Simulation summary

Crystal	Symmetry	Case	Theory	Remark	Result	measured
InGa2Al3N6	P3m1	-	PBEsol0	-	calculated largest energy gap near the Fermi level 3.112 eV; calculated ε(lowest unoccupied) − ε(highest occupied) 3.112 eV	-
γ-InSe	R3m	atomically thin sheet, number of layers: 1	PBE+D3(BJ)	-	conduction band minimum below the vacuum level 4.4 eV	InSe (layered, R3m): electron affinity = 4.45 eV (few layers)
r-BN	R3m	-	LDA	-	hole eff. mass (directional harmonic avg.) 0.887 m_e	-
Zr2VN3	P-3m1	C on the N site (C_N) (next to 3 V and 3 Zr), 1 out of 12	GGA-PBEsol	doubtful	lattice parameter along the a axis 3.145 Å; cell length c 7.535 Å; mean dopant-site bond length (CN = 6) 2.132 Å; relative change in mean atomic volume 0.739 %	-
YSc4N5	R-3m	neutral Sc vacancy (site 2 of 2), 30-atom cell	vdW-DF2	doubtful: the moment doesn't fit the electron count, so bands are partly filled on this k-mesh	calculated largest energy gap near the Fermi level 0.597 eV; calculated ε(lowest unoccupied) − ε(highest occupied) 0.000 eV	-
InGa3Te2Se2	P3m1	Sn on the In site (Sn_In), 25% Sn doping	LDA	doubtful	net μ_spin per cell 0.378 Bohr magnetons; largest single-site spin moment (m_max) 0.040 Bohr magnetons	-
W2S3Se	Cm	atomically thin sheet, number of layers: 1	LDA	-	ionisation energy 5.8 eV	-
InGa5P6	P3m1	neutral P vacancy (site 1 of 6), 36-atom cell, from the pure elements	GGA-PBE	-	defect formation enthalpy ΔHf 3.3 eV	-